Compound, Space group, Case, Theory, Remark, Result, expt.
ZnGeO3, Pnma, -, DFT (LDA), -, calculated widest DOS gap near the Fermi level E_F 1.970 eV; calculated energy separation between the highest filled and lowest empty states 1.970 eV, -
2H-GaP, -, -, HSE12s, -, calculated widest DOS gap near the Fermi level E_F 2.198 eV; calculated energy separation between the highest filled and lowest empty states 2.198 eV, "GaP (P63mc): band gap = 2.19 eV (nanostructure, film, 10 K, photoluminescence excitation)"
ordered Sn0.2Si0.8, "Cm, monoclinic", -, DFT-r2SCAN, -, calculated widest DOS gap near the Fermi level E_F 0.226 eV; calculated energy separation between the highest filled and lowest empty states 0.226 eV, -
Ga5Al2As5Sb2, "P1, triclinic", -, DFT-HSE06, -, calculated widest DOS gap near the Fermi level E_F 1.340 eV; calculated energy separation between the highest filled and lowest empty states 1.340 eV, -
Rh2O3(II)-type Al2O3, -, -, evGW0@r²SCAN, -, calculated widest DOS gap near the Fermi level E_F 8.958 eV; calculated energy separation between the highest filled and lowest empty states 8.958 eV, Al2O3 (R-3c): band gap = 9.0 eV
scheelite-type CaMoO4, -, "point defect Ga_Mo, site fraction 1/4", DFT (LDA), -, calculated widest DOS gap near the Fermi level E_F 2.784 eV; calculated energy separation between the highest filled and lowest empty states 0.000 eV, "undoped CaMoO4 (I41/a): band gap = 3.87 eV (powder, optical band gap)"
MgZnSSe, "Pm, monoclinic", "point defect Ga_Zn (next to 1 S and 3 Se), Ga doping level: 12.5%", revM06, -, calculated widest DOS gap near the Fermi level E_F 2.394 eV; calculated energy separation between the highest filled and lowest empty states 1.430 eV; total spin magnetic moment of the cell 0.999 μ_B; max. atomic spin moment m_s 0.292 μ_B, -
GaAlSb2, C222, "neutral H interstitial, 24-atom cell", DFT-r2SCAN, -, calculated widest DOS gap near the Fermi level E_F 0.518 eV; calculated energy separation between the highest filled and lowest empty states 0.000 eV, -
SnClBr, "Pnma, orthorhombic", "neutral point defect V_Sn, 24-atom supercell", DD-r²SCANH, -, calculated widest DOS gap near the Fermi level E_F 2.830 eV; calculated energy separation between the highest filled and lowest empty states 2.830 eV, -
CrAlF6, "R-3, rhombohedral", -, DD-r²SCANH, -, calculated widest DOS gap near the Fermi level E_F 9.746 eV; calculated energy separation between the highest filled and lowest empty states 9.746 eV; max. atomic spin moment m_s 2.618 μ_B, -
Cd3ZnSeTe3, "Pm, monoclinic", "neutral point defect V_Cd (next to 1 Se and 3 Te), 32-atom supercell", DFT (LDA), -, calculated widest DOS gap near the Fermi level E_F 0.660 eV; calculated energy separation between the highest filled and lowest empty states 0.000 eV, -
RbAg3Br6, "P1, triclinic", -, DFT-PBEsol, -, calculated widest DOS gap near the Fermi level E_F 1.639 eV; calculated energy separation between the highest filled and lowest empty states 0.000 eV, -
CuPN2, I-42d, "Pt substituting for P, 6.25% Pt", DFT-HSE06, -, calculated widest DOS gap near the Fermi level E_F 1.797 eV; calculated energy separation between the highest filled and lowest empty states 0.910 eV; total spin magnetic moment of the cell 1 μ_B; max. atomic spin moment m_s 0.251 μ_B, -
Hg3STe2, "C2, monoclinic", -, DFT (LDA), -, calculated widest DOS gap near the Fermi level E_F 0.879 eV; calculated energy separation between the highest filled and lowest empty states 0.879 eV, -
KBa4Bi3O, Fmmm, -, CAM-B3LYP, -, calculated widest DOS gap near the Fermi level E_F 3.770 eV; calculated energy separation between the highest filled and lowest empty states 3.770 eV, -
wolframite-type ScNbO4, -, "point defect Ba_Sc, site fraction 1/4", HISS, doubtful, calculated widest DOS gap near the Fermi level E_F 2.885 eV, "undoped ScNbO4 (monoclinic wolframite-type, P2/c): band gap = 4.8 eV (powder, UV-vis diffuse reflectance)"